Calculated properties

- Li2LaAgP2 in P3m1: r²SCAN+rVV10 volume 18 Å³ per atom
- SrCuIO6 in R3: r²SCAN+rVV10 volume 14 Å³ per atom
- Cr3F7 in P21/m: r²SCAN+U volume 13 Å³ per atom
- ThOSe in P4/nmm: r²SCAN+rVV10 volume 19 Å³ per atom [measured: volume 19.10 Å³/atom (diffraction)]
- Cs4Mo2O7(O2) in P1: r²SCAN+U volume 22 Å³ per atom
- CsRbK2Te6 in Pm, no spin: r²SCAN volume 41 Å³ per atom
- KInP in C2/m: r²SCAN+rVV10 volume 27 Å³ per atom
- NaSbSe2 in Cc: r²SCAN volume 28 Å³ per atom
- CsCu3S2 in P-3m1: GGA-PBE volume 29 Å³ per atom
- ScMnAl in P4122: r²SCAN volume 17 Å³ per atom
- LaCuSbF in P4/nmm: r²SCAN volume 20 Å³ per atom
- (C4H6N2)Br2 in C2/m: r²SCAN+D4 volume 12 Å³ per atom
- NaLiWCl6 in Pmmm: r²SCAN+rVV10 volume 26 Å³ per atom
- TeO3 in R-3c: r²SCAN+U volume 12 Å³ per atom [measured: volume 11.35 Å³/atom (diffraction)]
- Sr2Pd2Sn in Fdd2: r²SCAN volume 26 Å³ per atom
- MgBeTeS in P3m1: HSE volume 23 Å³ per atom
- MnSeO4 in Cmcm: r²SCAN+U volume 13 Å³ per atom [measured: MnSeO4 (Pnma): volume 13.39 Å³/atom (diffraction)]
- KPdCrF6 in R-3m: r²SCAN+U volume 15 Å³ per atom
- Ca7Ni4Sn13 in P4/m: r²SCAN volume 24 Å³ per atom [measured: volume 24.01 Å³/atom (diffraction)]
- GdAu2 in Pnma: r²SCAN volume 22 Å³ per atom
- Mo2N in Pnnm: GGA-PBE volume 12 Å³ per atom [measured: Mo2N (I41/amd): volume 11.76 Å³/atom (diffraction)]
- TlCoMn3O8 in R3m: r²SCAN+rVV10 volume 14 Å³ per atom
- MnHfO3 in Pna21: r²SCAN+U volume 12 Å³ per atom
- Cs2RuPbH6 in Fm-3m: r²SCAN volume 16 Å³ per atom